Calculated properties

LiAsH6 [R-3] was studied in r²SCAN, where its hole mass (harmonic mean over directions) equals 1.940 m_e. Within PBEsol, YAlGe [I4_1md] (remark: doubtful) is found to have a density of states within about 0.2 eV of the Fermi level of 0.131 states/eV per atom. B1 NaCl (at 4 GPa) was studied in GW (G₀W₀@PBEsol), where its theoretical smallest direct gap equals 8.490 eV. In the lab, NaCl (Fm-3m) at ambient pressure shows a band gap of 9.0 eV (approximate, optical absorption). Within LDA, bcc Na is found to have a volume of 33.0 Å³ per atom. Experimentally, it has a volume of 39.49 Å³/atom (293 K, diffraction).